Calculated properties

compound, space group, system, theory, volume [A^3/atom], expt.
HgZnSe2, P3m1, -0.8% biaxial strain in the (10-10) plane, DFT-PBE, 26.8, -
neighborite (MgNaF₃), -, biaxially strained by +2.25% in the (001) plane, DFT-PBEsol, 11.6, "unstrained MgNaF3 (Pnma): volume 11.18 Å³/atom (150 K, diffraction)"
Nb₃TaC₄, C2/m, -, DFT-r2SCAN, 11.2, -
SnAuCdLi, F4̄3m, -, DFT-PBEsol, 18.8, -